{"compound": "Rb3SeS2", "space_group": "P321, No. 150", "method": "r²SCAN+rVV10", "computed bandgap [eV]": 1.51}
{"compound": "Ag3VO4", "space_group": "P212121", "method": "HSEsol", "computed bandgap [eV]": 2.12}
{"compound": "BiB2Se6", "space_group": "P1, No. 1", "method": "r²SCAN+rVV10", "computed bandgap [eV]": 0.00}
{"compound": "LiNiO2 (lithium nickel dioxide)", "space_group": "I41/a, No. 88", "method": "HSE06 hybrid DFT", "computed bandgap [eV]": 2.68, "measured": "LiNiO2 (R-3m): band gap = 0.4 eV (powder)"}
{"compound": "YScAl2O6", "space_group": "Pmc21, No. 26", "method": "DD-RSH-CAM with spin-orbit coupling", "computed bandgap [eV]": 8.04}
{"compound": "KSn4S8", "space_group": "C2/m", "method": "HSE06 hybrid DFT", "computed bandgap [eV]": 1.00}
{"compound": "Ag2NbSbO6", "space_group": "C2, No. 5", "method": "HSE06 hybrid DFT", "computed bandgap [eV]": 2.49}
{"compound": "NbSeO4", "space_group": "Pnma, No. 62", "method": "r²SCAN+rVV10", "computed bandgap [eV]": 2.55}
{"compound": "Na4Li7Cu3SnTe9", "space_group": "C2221, No. 20", "method": "HSEsol", "computed bandgap [eV]": 1.05}
{"compound": "VCu", "space_group": "Cmmm, No. 65", "method": "r2SCAN meta-GGA", "computed bandgap [eV]": 0.00}
{"compound": "CuFe2O2F4", "space_group": "P42/mnm, No. 136", "method": "r²SCAN+U", "computed bandgap [eV]": 1.43}
{"compound": "Li5CoO4", "space_group": "P2/c, No. 13", "method": "HSE06 hybrid DFT", "computed bandgap [eV]": 3.71}
{"compound": "Fe2Co3Sn", "space_group": "P4/nmm", "method": "r2SCAN meta-GGA", "computed bandgap [eV]": 0.00}
{"compound": "V4AlC4", "space_group": "I4/m, No. 87", "method": "r2SCAN meta-GGA", "computed bandgap [eV]": 0.00}
{"compound": "InAlSn", "space_group": "P4/nmm, No. 129", "method": "r2SCAN meta-GGA", "computed bandgap [eV]": 0.00}
{"compound": "MnTi25O52", "space_group": "I-4, No. 82", "method": "r²SCAN+U", "computed bandgap [eV]": 2.33}
{"compound": "TaV2In", "space_group": "P4/mmm, No. 123", "method": "r2SCAN meta-GGA", "computed bandgap [eV]": 0.00}
{"compound": "Ba4SnC3", "space_group": "P21/m, No. 11", "method": "HSE06 hybrid DFT", "computed bandgap [eV]": 0.14}
{"compound": "FeF3 (ferric fluoride)", "space_group": "P41212, No. 92", "method": "r²SCAN+U", "computed bandgap [eV]": 3.79}
{"compound": "CaZnS2", "space_group": "Cmc21, No. 36", "method": "r2SCAN meta-GGA", "computed bandgap [eV]": 2.81}
{"compound": "ordered In0.375Al0.625As", "space_group": "C2, No. 5", "method": "HSE06 hybrid DFT", "computed bandgap [eV]": 1.84}
{"compound": "CdI2-type cobaltous bromide", "method": "HSE06 hybrid DFT", "computed bandgap [eV]": 3.50, "measured": "CoBr2 (P-3m1): band gap = 3.0 eV (film, 1 layer, scanning tunnelling spectroscopy)"}
{"compound": "Fe4CuAl5", "space_group": "P4/m, No. 83", "method": "r2SCAN meta-GGA", "computed bandgap [eV]": 0.00}
{"compound": "Hf5B2", "space_group": "C2/c, No. 15", "method": "r2SCAN meta-GGA", "computed bandgap [eV]": 0.00}
{"compound": "Fe5ZrO8", "space_group": "R3m, No. 160", "method": "HSE06 hybrid DFT", "computed bandgap [eV]": 1.76}
{"compound": "Si4ON5H", "space_group": "Cm, No. 8", "method": "HSE06 hybrid DFT", "computed bandgap [eV]": 6.29}
{"compound": "SrCaGe2O6", "space_group": "Pmn21", "method": "HSE06 hybrid DFT", "computed bandgap [eV]": 3.03}
{"compound": "CoFe3In3SnO12", "space_group": "P63mc, No. 186", "method": "HSE06 hybrid DFT", "computed bandgap [eV]": 2.73}
{"compound": "NbCoAs2", "space_group": "P63/mmc, No. 194", "method": "r²SCAN+rVV10", "computed bandgap [eV]": 0.00}
{"compound": "Ca2FeNbO6", "space_group": "P1, No. 1", "method": "HSE06 hybrid DFT", "computed bandgap [eV]": 2.55}
{"compound": "AgInO(AsO4)", "space_group": "P-1, No. 2", "method": "HSE06+D3", "computed bandgap [eV]": 2.25}
{"compound": "LaCu3O2(CO3)", "space_group": "P-1", "method": "r²SCAN+rVV10", "computed bandgap [eV]": 0.57}